First-principles data

rhombohedral Sr24PaV15O64 in R3m
functional: DFT (r2SCAN)
magnetization M: 0.00 Bohr magnetons per atom

monoclinic CaGeO3 in C2/c
functional: DFT (r2SCAN)
formation energy: -2.50 eV/atom
experiment: CaGeO3 (P-1): formation enthalpy -1280 kJ/mol (298 K, thermochemical tables)

orthorhombic Ba3ZnO4 in Pnma
functional: DFT (r2SCAN)
formation energy: -2.45 eV/atom

tetragonal ScTi2PtN in I4/mcm, neutral vacancy on the N sublattice
functional: DFT (r2SCAN)
vacancy-induced change in total magnetic moment: 0.00 Bohr magnetons

Tc3Pd in P63/mmc, (0001) surface
functional: DFT (r2SCAN)
surface energy σ: 2.48 J m-2

orthorhombic LaAl in Cmcm
functional: r²SCAN, from the Fermi surface
average plasma frequency: 2.52 eV

cubic Ti4Cu2O in Fd-3m
functional: DFT (r2SCAN)
remark: the magnetic order is undecided
magnetization M: 0.32 Bohr magnetons per atom

Ag2HgSnTe2Se2 in C2, neutral Hg vacancy
functional: r²SCAN+rVV10
vacancy-induced change in total magnetic moment: 0.00 Bohr magnetons

Sr5Pb3 in I4/mcm
functional: DFT (r2SCAN)
calculated density: 5.62 g/cm3
ΔE vs. competing phases: 12 meV per atom
E_coh: 2.89 eV/atom
density of states at the Fermi energy: 0.23 per eV per atom

PrMgIn in P-62m
functional: DFT (r2SCAN)
remark: 4f levels left out
calculated VBM–CBM gap: 0.00 eV

zinc-blende ZnTe
functional: an optimally tuned hybrid (PBE-based)
short-range HFX fraction αSR (tuned): 31.0 %
spread Ω of the Wannier function used in the optimal tuning: 3.54 Å²

L12 ScPt3 in Pm-3m
functional: DFT (r2SCAN)
mean atomic volume: 15.7 A^3/atom
experiment: volume 15.45 Å³/atom (diffraction)

monoclinic Cu2CdGeTe2Se2 in C2
functional: hybrid DFT (HSE06)
calculated direct band gap: 0.79 eV

orthorhombic Gd2TiO5 (2 1 0) surface in Pnma
functional: DFT (r2SCAN)
remark: with the H2O split
cation-site H2O adsorption energy: -1.35 eV
ΔΔE_ads(H2O − NH3) at a metal/metalloid ion site: -0.28 eV

YRhSn in P-62m
functional: DFT (r2SCAN)
calculated VBM–CBM gap: 0.00 eV

orthorhombic Cu4S3I in Pmn2_1
functional: hybrid DFT (HSE06)
calculated VBM–CBM gap: 0.00 eV

monoclinic NiGeSb in P2_1/c
functional: r²SCAN+rVV10
mean formation energy of a set of vacancies: 1.81 eV

triclinic Mg8Cd8OTe8Se7 in P1
functional: HSEsol
calculated VBM–CBM gap: 1.28 eV

orthorhombic RbErZnSe3 in Cmcm, Fe dopant on an Er site
functional: r²SCAN+rVV10, against HSE06's band edges
remark: 4f levels left out
donor ionization energy: 2.83 eV
acceptor CTL w.r.t. VBM: 1.32 eV
energy separation between the deepest defect level and the nearest band edge: 1.32 eV

MgZnSnO4 in P4322, (211) surface
functional: DFT (r2SCAN)
remark: may be polar
surface energy σ: 1.68 J m-2

hexagonal Ba4Nb2O9 (0001) surface in P6_3/m
functional: G0W0@r²SCAN, with the vacuum from r²SCAN
G0W0 ionization potential: 4.58 eV
electron affinity χ at the G_0W_0 level: -1.07 eV

monoclinic Tl3LaO6 in P2_1/m
functional: DFT (r2SCAN)
magnetization M: 0.00 Bohr magnetons per atom

Zr2AlGe in Amm2, (111) surface, sites: 2
functional: RPA, on RPBE's structures
ΔE_ads of CO at the RPA level: -1.49 eV

tetragonal TaPd6Ag in P4/mmm
functional: DFT (r2SCAN)
calculated density: 12.51 g/cm3
ΔE vs. competing phases: 31 meV per atom
E_coh: 4.73 eV/atom
density of states at the Fermi energy: 0.65 per eV per atom